{"formula": "β-quartz SiO2", "xc": "GGA-PBE", "volume [Å³ per atom]": 14.0, "measured": "volume 13.23 Å³/atom (diffraction)"}
{"formula": "TaNb2AsO10", "sg": "Pm, #6", "xc": "GGA-PBE", "electron effective mass [electron masses]": 1.25}